First-principles data

theta-alumina [C2/m, no. 12], F at the O position neighboring a H interstitial (F_O–H_i) / hybrid DFT (HSE06) / metastable (+1/+2) CTL above the VBM: 4.82 eV / metastable (+1/+2) CTL below the CBM: 1.75 eV / metastable (0/+1) CTL above the VBM: 2.45 eV / metastable (0/+1) CTL below the CBM: 4.12 eV / metastable (-2/-1) CTL above the VBM: 6.12 eV / metastable (-2/-1) CTL below the CBM: 0.45 eV
Ca2RhCuIn [Imm2], (010) surface, ending in Ca over RhCuIn / DFT (r2SCAN) / tensile surface stress τ averaged over in-plane directions: 1.3 N/m
Al7U4Si5 (112) surface [I4/mmm, no. 139], Al7U4Si5 termination above Al7U4Si5 / DFT (r2SCAN) / surface formation energy: 1.40 J/m^2
α-nickel molybdate, neutral missing Ni atom (v_Ni), site 4g at 0 0.19 0, Ni-rich / r2SCAN+U / change in total magnetic moment: -4 μ_B
BiB3O6 [Pca21], Be on B's site, site 4a at 0.0 0.82 0.08, in the growth that favours it most / r2SCAN with HSE06 band edges (remark: further charges may be stable) / formation energy in the +1 charge state with the Fermi level at the valence band maximum: 1.57 eV / formation energy in the 0 charge state with the Fermi level at the valence band maximum: 1.36 eV / formation energy in the -1 charge state with the Fermi level at the valence band maximum: 2.37 eV
pyrite-type platinum diantimonide (110) surface [Pa-3, no. 205], PtSb termination above Sb / DFT (r2SCAN) / electron work function: 4.74 eV
pectolite (NaCa2Si3O9H), Mg at the Na position (Mg_Na) / hybrid DFT (HSE06) / (-1/+1) CTL above the VBM: 6.13 eV / (-1/+1) CTL below the CBM: 0.63 eV
Li4P2S6 [P-3m1], Li vacancy, site 6h at 0.33 0 0.5, in the growth that favours it most / r2SCAN with HSE06 band edges (remark: further charges may be stable) / formation energy with the Fermi level at midgap: -0.36 eV
Be5Te3Se2 [I-4m2], Co on Be's site, site 4e at 0 0 0.2 / hybrid DFT (HSE06) / (-1/0) CTL above the VBM: 1.80 eV / (-1/0) CTL below the CBM: 0.86 eV
PdLa2Sb2 (10-10) surface [P63mc, no. 186], Sb (out of La2Sb) termination above 2 La (out of La2Sb) and Pd2Sb2 / r2SCAN+rVV10 / surface formation energy: 1.11 J/m^2
CaMgSi (calcium magnesium silicide) [Pnma, no. 62], interstitial Ca (Ca_i) / hybrid DFT (HSE06) (remark: further charges may be stable) / (+1/+2) CTL above the VBM: 0.24 eV / (+1/+2) CTL below the CBM: 0.05 eV / (0/+1) CTL above the VBM: 0.28 eV / (0/+1) CTL below the CBM: 0.01 eV
Er2Ge2O7 (erbium pyrogermanate) [P41212, no. 92], Sm at the Er position (Sm_Er), in the growth that favours it most / r2SCAN with HSE06 band edges / formation energy with the Fermi level at midgap: 0.12 eV
Cd3Tm (001) surface [Cmcm, no. 63], Cd3Tm termination above Cd3Tm / DFT (r2SCAN) / electron work function: 3.90 eV
BaP8 [P-1], O on P's site, site 2i at 0.1 0.38 0.67 / DD-RSH-CAM / (-1/+1) CTL above the VBM: 0.57 eV / (-1/+1) CTL below the CBM: 0.89 eV
ZrNb3(PO4)6 [R3], (10-14) surface, ending in Nb2O4 over O, from the bulk band edges / hybrid DFT (HSE06) / CBM depth below vacuum: 4.96 eV
β′-molybdenum trioxide [P21/c, no. 14] / DFT (r2SCAN) / calculated direct gap Eg^dir: 1.95 eV; vs measured: MoO3 (orthorhombic alpha-MoO3, Pnma): smallest direct gap 3.2 eV (nanostructure, diffuse reflectance spectroscopy)
RuMg2H6 (331) surface [Fm-3m, no. 225], 2 H (out of MgH3) termination above MgH (out of MgH3) and Ru, from the bulk band edges / DFT (r2SCAN) / CBM depth below vacuum: 2.72 eV
Zr7Ca2O16 (01-12) surface [R-3, no. 148], O termination above O and Zr, from the bulk band edges / hybrid DFT (HSE06) / CBM depth below vacuum: 1.46 eV
HfSiO4 [I41/amd], N on O's site next to N on O's site / DFT (r2SCAN) (remark: the host may rearrange around N_O–N_O(+3)) / association energy for (N_O–N_O)^+3 formed from N_O^+1 + N_O^+2 (positive means attraction): 3.52 eV
SmEr3S6 [P21/m], (100) surface, ending in S over Er, from the bulk band edges / DFT (r2SCAN) (remark: 4f levels left out) / CBM depth below vacuum: 3.97 eV
CuAlS2 (copper aluminum disulfide) [P-4m2, no. 115], missing Al atom (v_Al) / hybrid DFT (HSE06) (remark: further charges may be stable) / (-2/-1) CTL above the VBM: 1.02 eV / (-2/-1) CTL below the CBM: 1.74 eV / (-3/-2) CTL above the VBM: 1.54 eV / (-3/-2) CTL below the CBM: 1.22 eV
LiAl(NH2)4 (lithium tetraamidoaluminate) [P21/c, no. 14], missing Li atom (v_Li), in equilibrium with the phases into which the crystal would decompose / r2SCAN+rVV10 with HSE06 band edges (remark: further charges may be stable) / formation energy with the Fermi level at midgap: 2.37 eV
Zn4SeS3 [P-43m, no. 215], F at the S position (F_S) / r2SCAN with HSE06 band edges / (-1/+1) CTL above the VBM: 2.22 eV / (-1/+1) CTL below the CBM: 0.81 eV
MgO (magnesium oxide), Ti at the Mg position (Ti_Mg) / r2SCAN with HSE06 band edges / emission FWHM at 300 K for hole capture in charge state +1: 0.75 eV
monoclinic hafnium oxide [P21/c, no. 14], C at the O position neighboring Mg at the Hf position (C_O–Mg_Hf) / DFT (r2SCAN) / metastable (+2/+3) CTL above the VBM: 0.62 eV / metastable (-1/0) CTL above the VBM: 2.95 eV / metastable (-2/-1) CTL above the VBM: 2.96 eV / metastable (-3/-2) CTL above the VBM: 2.98 eV / metastable (-4/-3) CTL above the VBM: 3.15 eV
monoclinic ZrO2 [P21/c], Mg on Zr's site next to Ta on Zr's site / hybrid DFT (HSE06) / metastable (-1/0) CTL above the VBM: 0.85 eV / metastable (-1/0) CTL below the CBM: 4.36 eV
Bi8Se3 [R-3m], Bi and Se on each other's sites, charge: 0 / r2SCAN+rVV10 / energy cost of swapping two nearby atoms: 0.35 eV
AgSr6N [C2/m, no. 12] / r2SCAN+rVV10 / shortest Sr–N distance: 2.61 Å / shortest Sr–Ag distance: 3.19 Å
HoAl3(BO3)4 [R32], N on O's site, site 9e at 0.59 0 0.5 / r2SCAN with HSE06 band edges (remark: further charges may be stable; 4f levels left out) / (-1/0) CTL above the VBM: 2.90 eV / (-1/0) CTL below the CBM: 4.63 eV
SrBi2Ta2O9 (strontium bismuth tantalate) [Aea2, no. 41], (010)-oriented surface, a half-occupied layer of O termination above Bi and, on the other side, a half-occupied layer of O termination above Ta / DFT (r2SCAN) / averaged surface energy E_surf: 1.15 J/m^2 / E − E_VBM of occupied surface states: 0.20 eV / half the trace of the mean surface stress tensor (tensile positive): 0.1 N/m
Ba2AgSb [Fm-3m], Sb vacancy / r2SCAN+rVV10 with HSE06 band edges / (0/+1) CTL above the VBM: 0.47 eV / (0/+1) CTL below the CBM: 0.00 eV
MnCs3F7 (110) surface [P4/mbm, no. 127], a half-occupied layer of Cs2F2 termination above Cs, from the bulk band edges / r2SCAN+U / IP: 5.93 eV